Simulation summary

LAK predicts that TaPO$_{5}$ [P4/nmm] has an electron effective mass m* of 2.51 m_0.

optB88-vdW predicts that tantalum(IV) selenide [P6$_{3}$/mmc] has a mean atomic volume of 23 A^3/atom. In experiments on it, the volume is 21.58 Å³/atom (diffraction).

DFT (r2SCAN) gives the hafnium(IV) silicate (110) surface [F-43m] (11.7 Å film) an electron affinity (EA) of 4.5 eV.

DFT (PBE) gives Co3NiCu2 [C2/m] a minimum interatomic distance of 2.450 angstrom.

DFT (PBE) gives a sheet of GeS2 an electron affinity (EA) of 4.3 eV.

AM05 predicts that the TlPb (11-20) surface [R-3m] (8.6 Å film) has a DOS within ~0.2 eV of E$_{F}$ of 0.545 states/eV per atom.

DFT (r2SCAN) predicts that the InGaMgO$_{4}$ (11-20) surface [R3m] (5.0 Å film) has an electron affinity (EA) of 3.9 eV.

DFT (PBE) gives the point defect F$_\text{O}$ (next to 1 Ta) in YScTa$_{2}$O$_{8}$ [P2] (1 in 16) a lattice parameter along the a axis of 4.959 angstrom, a b of 5.763 angstrom, a lattice constant c of 5.321 angstrom, a mean distance between the dopant and the closest atom of 2.206 angstrom and a ΔV/V (per-atom volumes) of 0.927 %.

RPBE predicts that the (11-20) surface of RhCo [P-6m2] (8.0 Å film) has an E$_{vac}$ − E$_{F}$ of 4.3 eV.

SevenNet-l3i5+D3(BJ) (machine-learned potential) gives an ultrathin sheet of Ge$_{2}$SiP$_{3}$ [Cm] (1 layer) a formation energy per atom of 0.0 eV atom⁻¹.

DFT (PBE) predicts that the zinc-blende magnesium telluride (110) surface (11.5 Å film) has a valence band maximum below the vacuum level of 5.8 eV.

PBE+D3(BJ) predicts that HfTaSe$_{4}$ [P2/m] has a mean spacing of neighbouring layers of 6.079 angstrom.

DFT (PBEsol) predicts that the point defect Au$_\text{Cu}$ (site 1 of 3) in AgCu$_{5}$Sn$_{2}$ [Amm2] (20% Au) has a DOS within ~0.4 eV of E$_{F}$ of 0.270 states/eV per atom.

DFT (PBE) predicts that the point defect Ti$_\text{In}$ in InSi$_{2}$TaO$_{8}$ [I-4m2] (1 in 4) has a net spin magnetisation per cell of 1 μ_B and a largest atomic spin magnetic moment of 0.669 μ_B.

DFT (PBEsol) gives the point defect As$_\text{Se}$ in ordered CdS$_{0.5}$Se$_{0.5}$ [R3m] (under +0.5% of biaxial strain in the (0001) plane ({111} on the underlying cubic axes), 14.3% As) (remark: doubtful: the moment doesn't fit the electron count, so bands are partly filled on this k-mesh) a net spin magnetisation per cell of 0.740 μ_B and a largest atomic spin magnetic moment of 0.139 μ_B.

rev-vdW-DF2 gives the ordered CoGe$_{0.5}$Si$_{0.5}$ (001) surface [P2$_{1}$] (9.1 Å film) (remark: doubtful: it includes the strain energy of another functional's geometry) a surface formation energy of 2.1 J m⁻².

DFT (r2SCAN) gives the chalcopyrite cadmium germanium diarsenide (110) surface [I-42d] (12.6 Å film) (remark: doubtful: it includes the strain energy of another functional's geometry) a surface formation energy of 0.6 J m⁻².

DFT (PBE) predicts that the point defect As$_\text{O}$ (next to 2 Nb and 1 Ta) in TaNbO$_{5}$ [Pmn2$_{1}$] (1 in 20) has a substitution energy E$_{sub}$ of 6.6 eV.

DFT (r2SCAN) gives an ultrathin sheet of bulk Janus 3R-MoSSe (1 layer) (remark: doubtful) an electron affinity (EA) of 4.5 eV.

DFT (r2SCAN) gives the point defect Mg$_\text{Bi}$ (next to 1 Se and 5 Te) in BiSbSeTe$_{2}$ [P1] (1 in 6) a calculated widest gap in the density of states around E$_{F}$ of 0.398 eV and a calculated HOMO-LUMO gap of 0.000 eV.

DFT-LDA gives the InAl$_{2}$Sb$_{3}$ (11-20) surface [P3m1] (8.8 Å film) an average nearest-neighbor distance ⟨d$_{NN}$⟩ of 2.655 angstrom, a height difference between the highest and lowest nuclei in the film of 7.530 angstrom and a minimum interatomic distance of 2.621 angstrom.

RPBE predicts that TaTi5C4Si2 [P3m1] (remark: doubtful: it includes the strain energy of another functional's geometry) has a formation energy per atom of -0.8 eV atom⁻¹.

DFT (PBE) gives a substitutional vanadium impurity at the Ge site (site 1 of 3) in SnGe$_{3}$Si$_{2}$N$_{8}$ [Pm] (1 in 6) a substitution energy E$_{sub}$ of -1.0 eV.

PBEsol+D3(BJ) gives the Mg$_{3}$Zn$_{3}$SSe$_{5}$ (010) surface [Cm] (18.5 Å film) an electron affinity (EA) of 4.1 eV.